## orthorhombic SnO (Pmn21, no. 31), ultrathin sheet, 1L
HSE06@PBE results
calculated smallest direct gap: 3.656 eV
lab value: bulk SnO (P4/nmm): smallest direct gap = 2.27 eV

## zinc-blende ZnSe (F-43m), neutral O interstitial, 32-atom cell
HSE06@PBE results
calculated largest gap near EF: 2.109 eV
calculated energy gap between occupied and unoccupied states: 2.109 eV
lab value: undoped ZnSe (F-43m): band gap = 2.8 eV (0 K)

## 1T-PtSe2 (P-3m1, no. 164), ultrathin sheet, thickness of 3 layers
LDA results
remark: doubtful
E_vac − EF: 5.03 eV

## rhombohedral Mo2WC3 (R32, no. 155)
GGA-PBE results
enthalpy of formation: -0.20 eV/atom

## In2SbI, Se_I defect in a sheet, 25% Se doping
PBE+rVV10L results
remark: doubtful: the moment doesn't fit the electron count, so bands are partly filled on this k-mesh
net μ_spin per cell: 0.556 μ_B
maximum local spin moment: 0.056 μ_B

## tetragonal La2FeCoSi2 (P-4m2, no. 115), Ge_Si defect, sublattice concentration 1/8
PET-OMat-S (machine-learned potential) results
energy of substitution: 0.26 eV

## A-type La2O3 (0001), slab thickness = 18.6 Å
vdW-DF2 results
IP: 5.86 eV

## monoclinic MgZn2O3 (Cm, no. 8), Br_O defect (site 3 of 6), sublattice concentration 1/18
GGA-PBE results
a: 12.15 Å
b-axis lattice constant: 3.347 Å
c lattice constant: 7.869 Å
average nearest-neighbor distance at the 4-coordinate dopant site: 2.545 Å
ΔV/V (per-atom volumes): 4.884 %

## rhombohedral Y2ScAlN4 (R3m, no. 160), V_N⁰ defect (site 1 of 8), relative to the pure elements, supercell of 48 atoms
PET-OMat-S (machine-learned potential) results
defect formation energy: 3.49 eV

## orthorhombic WGe2SiO8 (Immm, no. 71), V_O⁰ defect (next to 2 Ge and 1 W), relative to the pure elements, supercell of 24 atoms
GGA-PBEsol results
remark: doubtful: it includes the strain energy of another functional's geometry
defect formation energy: 4.26 eV

## MgCdI3Cl, sheet
GGA-PBEsol results
calculated bandgap: 2.11 eV

## monoclinic SnSi2 (C2/m, no. 12), As_Sn defect (next to 1 Si and 3 Sn), 25% As doping
GGA-PBEsol results
density of states N(E) averaged over approximately EF ± 0.4 eV: 0.279 states/eV per atom

## trigonal Te (0001) (P3121, no. 152), slab thickness = 10.0 Å
revTPSS results
calculated bandgap: 0.00 eV
lab value: bulk Te (P3121): band gap = 0.33 eV (0 K)

## trigonal AlBN2 (11-20) (P3m1, no. 156), slab thickness = 7.1 Å
r²SCAN results
surface energy per unit area: 1.20 J/m2

## hexagonal LaCl3 (P63/m), Se substituting for Cl, 1 in 18
GGA-PBE results
energy of substitution: 2.84 eV

## alpha-GeS
rev-vdW-DF2 results
a: 10.55 Å
b-axis lattice constant: 3.669 Å
c lattice constant: 4.304 Å
mass per unit volume: 4.174 g/cm3
average nearest-neighbor distance: 2.455 Å
average interlayer distance d: 5.274 Å
lab value: a = 10.44, b = 3.65, c = 4.3 Å (diffraction, on the paper's own axes), density = 4.24 g/cm³ (single crystal, 298 K)

## monoclinic ordered Al1.5Ga0.5O3 (Cm, no. 8), V_O⁰ defect (site 2 of 6), relative to the pure elements, supercell of 30 atoms
r²SCAN results
remark: doubtful: it includes the strain energy of another functional's geometry
defect formation energy: 6.44 eV

## tetragonal In3P2As (I-4m2, no. 119)
GGA-PBEsol results
remark: without LO-TO splitting
highest-frequency Γ mode without LO–TO splitting: 318 cm⁻¹

## RbKPtCl6 (F-43m)
PET-OMat-S (machine-learned potential) results
Debye temperature from elastic wave velocities: 146.8 K

## tetragonal Sc2PCl3 (P4/mmm, no. 123), S_Cl defect (4-fold site), 16.7% S doping
PW91 results
remark: doubtful
density of states N(E) averaged over approximately EF ± 0.4 eV: 0.321 states/eV per atom

## trigonal TiMo2PtS8 (P3m1, no. 156), V_Mo⁰ defect (site 2 of 2), simulation box of 36 atoms
GGA-PBE results
density of states N(E) averaged over approximately EF ± 0.4 eV: 0.470 states/eV per atom

## trigonal SiSSe (P3m1, no. 156)
PBE+D3(BJ) results
calculated bandgap: 0.59 eV

## orthorhombic Al3P2As (100) (Pmn21, no. 31), slab thickness = 5.9 Å
PET-OMAD-S (machine-learned potential) results
surface energy per unit area: 0.98 J/m2

## tetragonal PtNiGe (I-4m2, no. 119), Zn_Ni defect, 12.5% Zn doping
GGA-PBE results
density of states N(E) averaged over approximately EF ± 0.4 eV: 0.382 states/eV per atom

## monoclinic In2Ga2Al2SbAs5 (C2, no. 5)
GGA-PBEsol results
average distance between Sb and its 4 nearest neighbours: 2.625 Å
average distance between As and its 4 nearest neighbours: 2.537 Å

## Bi2Sb2SeSTe4 (Cm)
LAK results
directional harmonic mean hole mass ⟨1/mh*⟩⁻¹: 0.427 mₑ

## orthorhombic HfZrWN3 (010) (Imm2, no. 44), slab thickness = 6.7 Å
LDA results
density of states N(E) averaged over approximately EF ± 0.2 eV: 0.500 states/eV per atom

## Lu2AlGaO6 (R3)
GGA-PBE results
⟨ε∞⟩: 4.231
direction-averaged n(0): 2.057
refractive index difference ne − no: -0.042

## VW4Ge3Si7 (Cm), neutral Si vacancy (site 4 of 7), 30-atom cell
LDA results
density of states N(E) averaged over approximately EF ± 0.4 eV: 0.385 states/eV per atom

## monoclinic Nb2Mo3 (100) (C2/m, no. 12), slab thickness = 19.4 Å
GGA-PBEsol results
density of states N(E) averaged over approximately EF ± 0.2 eV: 0.630 states/eV per atom

## hexagonal ordered GaTe0.5Se0.5 (P-6m2, no. 187), Te_Se⁰ defect, simulation box of 32 atoms
HSE results
calculated largest gap near EF: 0.934 eV
calculated energy gap between occupied and unoccupied states: 0.934 eV
lab value: GaTe0.5Se0.5 (alloy, monoclinic, C2/m): band gap = 1.8 eV (nanostructure, photoluminescence)

## Mg2Zn2S3Se (Pmm2)
GGA-PBEsol results
remark: doubtful
directional harmonic mean hole mass ⟨1/mh*⟩⁻¹: 0.778 mₑ